## RbLuZnSe$_3$ (Cmcm, orthorhombic), gap: own, wavelength: 589, thickness: 500
r2SCAN with independent particles and r2SCANh's gap, at 589 nm results
refractive index at 589 nm, if that lies below the direct gap: 2.381
birefringence at 589 nm, if that lies below the direct gap: 0.151

## β-Li$_3$PO$_4$, (2 3 0) surface
r2SCAN+rVV10 results
surface energy: 0.72 J/m²

## Ca$_3$Al$_2$P$_4$ (C2/c, monoclinic)
Boltzmann equation in r2SCAN+rVV10 results
share of the lattice thermal conductivity that is tunnelling between modes at 300 K by the Boltzmann equation in r2SCAN: 10.71 %
ratio of the lattice thermal conductivity in r2SCAN with dispersion forces at 300 K in the best direction to that in the worst: 1.4
lattice thermal conductivity in r2SCAN with dispersion forces at 300 K in the worst direction: 2.56 W/(m K)
mean width of the phonons, as a share of their frequency, in r2SCAN with dispersion forces at 300 K: 1.6 %
mean lattice thermal conductivity at 300 K by the Boltzmann equation in r2SCAN: 3.13 W/(m K)

## Fe$_2$AlO$_2$(BO$_3$) (Pbam, orthorhombic)
Boltzmann equation in r2SCAN+U results
remark: without scattering by spins
ratio of the best direction's lattice thermal conductivity to the worst's at 600 K by the Boltzmann equation in r2SCAN+U: 2.08
lattice thermal conductivity in its worst direction at 600 K by the Boltzmann equation in r2SCAN+U: 3.40 W/(m K)
mean lattice thermal conductivity in r2SCAN+U at 600 K: 4.66 W/(m K)

## MnCo3Si4 (R3), gap: HSE06
r2SCAN, with independent particles results
thickness for an optical density of 3 at 193 nm: 42 nm
film's refractive index n at 193 nm: 2.88
film's extinction coefficient k at 193 nm: 2.39

## NaV2O4 (Pmmn)
Meep, on r2SCAN+U with the gap of HSE06 results
wire-grid extinction ratio at 248 nm: 7.2 dB
wire-grid transmittance at 248 nm: 77 %

## α-SnSe (Pnma, orthorhombic), gap: HSE06, wavelength: 589, thickness: 500
r2SCAN+rVV10 results
calculated Kane energy of the transition across the least direct gap: 2.36 eV

## V3Te4 (C2/m)
r2SCAN results
formation energy: -0.59 eV per atom

## CaIn$_5$O$_8$ (F-43m, cubic)
G0W0 from r2SCAN results
narrowing of the bands at the Fermi level by G0W0 from r2SCAN: -11 %
occupied bandwidth by G0W0 from r2SCAN: 2.63 eV
quasiparticle weight Z at the Fermi level by G0W0 from r2SCAN: 0.631

## Er2CuGa (P4/mmm)
r2SCAN results
density: 9.31 g/cm³
energy above competing phases: 41 meV/atom
states at Fermi level: 0.54 per eV per atom

## spinel ZnFe2O4 (Fd-3m)
r2SCAN+U results
shear modulus: 75 GPa
Young's modulus: 198 GPa
experiment: shear modulus = 62.5 GPa (single crystal, Hill average of ultrasonic elastic constants of Watanabe et al.)

## CdBeSe$_2$ (I-42d, tetragonal)
r2SCAN results
volume: 22.2 Å³ per atom

## ScHf$_4$N$_5$ (I4/m, tetragonal)
r2SCAN results
formation energy: -1.99 eV per atom

## Ga5As3Te3 (Pmm2)
HSE06 results
calculated least direct gap: 0.43 eV

## CaV2O5 (Pmmn)
Boltzmann equation in the hybrid HSE06 results
remark: without scattering by spins
ratio of the best direction's lattice thermal conductivity to the worst's at 300 K by the Boltzmann equation in HSE06: 1.94
lattice thermal conductivity in its worst direction at 300 K by the Boltzmann equation in HSE06: 3.61 W/(m K)
mean lattice thermal conductivity at 300 K by the Boltzmann equation in HSE06: 5.49 W/(m K)

## ordered Mg$_{0.6}$Hg$_{0.4}$Se (I-4m2, tetragonal)
r2SCAN results
lattice thermal conductivity in its best direction at 300 K by the Boltzmann equation in r2SCAN: 1.39 W/(m K)

## Nd$_2$Cu$_2$Hg (P4/mbm, tetragonal)
r2SCAN, from the optical spectrum results
plasma energy of the free electrons: 3.92 eV

## MgIn2SnSb4 (I-42m)
HSEsol results
calculated least direct gap: 0.75 eV
calculated band gap with spin-orbit coupling: 0.52 eV
density: 5.28 g/cm³
energy above competing phases: 12 meV/atom

## Tl$_2$Cu$_2$SnTe$_4$ (Ibam, orthorhombic), (1 1 2) surface
r2SCAN+rVV10 results
surface energy: 0.33 J/m²

## Zn$_3$Al$_2$SeS$_5$ (P1, triclinic)
HSE06 results
formation energy: -1.04 eV per atom

## InAl$_2$N$_3$ (Cmc2$_1$, orthorhombic)
G0W0 from r2SCAN results
calculated excess of the least direct gap over the band gap by G0W0, before the exciton: 0.00 eV

## Mg$_4$Mo$_2$O$_9$ (P-3c1, trigonal)
HSE06, of the electrons alone, at long wavelengths results
refractive index: 2.125
birefringence: 0.292

## YPt$_2$Zn$_4$ (P4$_2$/mnm, tetragonal)
r2SCAN, from the Fermi surface results
mean plasma frequency: 5.07 eV

## Y$_3$GaO$_6$ (Cmc2$_1$, orthorhombic), temperature: 300, mass of: Ga, mass: 129.0
Boltzmann equation in r2SCAN, with Ga's mass set to 129 results
mean lattice thermal conductivity at 300 K by the Boltzmann equation in r2SCAN, with one element's mass changed: 5.42 W/(m K)
lattice thermal conductivity in its best direction at 300 K by the Boltzmann equation in r2SCAN, with one element's mass changed: 6.58 W/(m K)
lattice thermal conductivity in its worst direction at 300 K by the Boltzmann equation in r2SCAN, with one element's mass changed: 4.18 W/(m K)
ratio of the best direction's lattice thermal conductivity to the worst's at 300 K by the Boltzmann equation in r2SCAN, with one element's mass changed: 1.58
mean lattice thermal conductivity with one isotope of each element at 300 K by the Boltzmann equation in r2SCAN, with one element's mass changed: 5.44 W/(m K)
mean width of the phonons, as a share of their frequency, at 300 K by the Boltzmann equation in r2SCAN, with one element's mass changed: 1.81 %

## CoAl$_6$ (Cmcm, orthorhombic)
r2SCAN+rVV10, from the optical spectrum results
plasma energy of the free electrons: 4.83 eV

## ordered Mg$_{0.25}$Zn$_{0.75}$O (Pmn2$_1$, orthorhombic), temperature: 300
Boltzmann equation in r2SCAN results
mean lattice thermal conductivity in r2SCAN at 300 K: 27.24 W/(m K)
lattice thermal conductivity in its worst direction at 300 K by the Boltzmann equation in r2SCAN: 25.27 W/(m K)
ratio of the best direction's lattice thermal conductivity to the worst's at 300 K by the Boltzmann equation in r2SCAN: 1.20
mean width of the phonons, as a share of their frequency, at 300 K by the Boltzmann equation in r2SCAN: 1.02 %
share of the lattice thermal conductivity that is tunnelling between modes at 300 K by the Boltzmann equation in r2SCAN: 1.00 %

## Al$_2$WO$_6$ (P-31m, trigonal), (0001) surface
r2SCAN results
ionization energy: 9.25 eV

## RaMg2(AsO4)2 (R-3)
r2SCAN results
volume: 13.5 Å³ per atom

## BaYCuS$_3$ (Cmcm, orthorhombic), gap: HSE06, wavelength: 589, thickness: 500
r2SCAN with independent particles and HSE06's gap, where absorption reaches 1 per μm results
remark: by direct transitions alone, 0.64 eV above the indirect gap
photon energy at which absorption reaches 1 per μm: 2.77 eV

## LiInMo$_2$O$_8$ (C2/c, monoclinic)
r2SCAN results
electronic permittivity by r2SCAN: 4.61

## Ti$_3$Al$_2$ (I4/mmm, tetragonal)
r2SCAN results
formation energy: -0.36 eV per atom

## La$_3$ScO (Pm-3m, cubic)
r2SCAN+rVV10, with independent particles results
film's extinction coefficient k at 193 nm: 1.20
film's refractive index n at 193 nm: 1.16